Calculations on Ag2Al2S3O (#7) with evGW0@PBEsol yield a theoretical energy gap of 2.70 eV. Calculations on KNa2TlBrCl3 (#6) (ε_biax = -1.5% in the (001) plane) with HSE06 hybrid DFT yield a theoretical energy gap of 4.41 eV. Calculations on SrCa2Ag2Zn (#12) with BEEF-vdW yield a theoretical energy gap of 0.00 eV. Calculations on KAuSe2 (#127) with HSE06 hybrid DFT yield a theoretical energy gap of 1.68 eV. With TM, we obtain for Ba2CaSeO6 (#225) a theoretical energy gap of 2.59 eV. With r2SCAN+SOC, we obtain for YZrCu2 (#38) a theoretical energy gap of 0.00 eV. With PBEsol+D3, we obtain for Mg3ZnSeTe3 (#8) (ε_biax = +1.5% in the (100) plane) a theoretical energy gap of 1.49 eV. With DD-RSH-CAM, we obtain for MoN2 (P63/mmc) (at 10 GPa) a theoretical energy gap of 1.50 eV. Calculations on NaGaSe2 (#166) with HSE03 yield a theoretical energy gap of 1.14 eV. With r2SCAN meta-GGA, we obtain for KYS2 (R-3m) a theoretical energy gap of 2.76 eV. In the lab, KYS2 (R-3m) shows an optical gap of 4.01 eV (at room temperature, from photoluminescence excitation spectra, on an Eu-doped single crystal). With HSE06 hybrid DFT, we obtain for BaTiMnAs2O (#47) a theoretical energy gap of 0.00 eV. Calculations on Ni3Sb (#221) with HSE06 hybrid DFT yield a theoretical energy gap of 0.00 eV. With r2SCAN meta-GGA, we obtain for Pb3ZnSn2Te6 (#38) a theoretical energy gap of 0.00 eV. Calculations on ScPtNiCu (#47) with PBEsol+DMFT yield a theoretical energy gap of 0.00 eV. Calculations on Mo7Ir (#139) with DFT-LDA yield a theoretical energy gap of 0.00 eV. Calculations on trigonal silver fulminate (AgNCO) (R-3) with HSE06 hybrid DFT yield a theoretical energy gap of 4.22 eV. Calculations on Mg3Hg3Zn2O8 (#99) (using the Mg3Cd3Zn2O8 cell parameters) with HSE06 hybrid DFT yield a theoretical energy gap of 0.00 eV. With BLYP, we obtain for Sc3InAl2N6 (#156) a theoretical energy gap of 0.65 eV. With AM05, we obtain for Ag2Se (silver(I) selenide) (#62) a theoretical energy gap of 0.00 eV. Experimentally, Ag2Se (P212121) has a band gap of 0.15 eV. Calculations on Rb2I2BrCl (#8) with DFT-LDA yield a theoretical energy gap of 1.68 eV. Calculations on Na2YBiTe4 (#10) (+2% biaxial strain in (100), no Poisson relaxation) with evGW@r2SCAN yield a theoretical energy gap of 2.12 eV. Calculations on AlBN2 (#6) with HSEsol yield a theoretical energy gap of 2.55 eV. Calculations on TiNiSi4 (#166) (+0.75% uniaxial deformation along [11-20]) with HSE06 hybrid DFT yield a theoretical energy gap of 0.00 eV. Calculations on α-cristobalite GeO2 (P41212) (+2% biaxial strain in the (110) plane) with PBE0 yield a theoretical energy gap of 6.20 eV. Measurements on unstrained GeO2 (amorphous) find an optical gap of 5.6 eV (absorption edge, fused glass). With BLYP, we obtain for MgSi (#62) a theoretical energy gap of 0.00 eV. With GGA-PBEsol, we obtain for K2HSCl (#11) (using the K2HSBr cell parameters) a theoretical energy gap of 3.34 eV. With HSE06 hybrid DFT, we obtain for HfNbRuZn (#139) (+3.38% [001]/[110] shear strain) a theoretical energy gap of 0.00 eV. With AM05, we obtain for HP3-silicon(IV) sulfide (+2.25% uniaxial deformation along [110]) a theoretical energy gap of 3.19 eV. With r2SCAN-L, we obtain for rock-salt titanium monocarbide a theoretical energy gap of 0.00 eV. Calculations on Ta2WNb2 (#107) with HSE06 hybrid DFT yield a theoretical energy gap of 0.00 eV. Calculations on Hf2ZrSe5S (#8) with mBEEF yield a theoretical energy gap of 0.90 eV. Calculations on CsAcSeS (#10) with HISS yield a theoretical energy gap of 3.58 eV.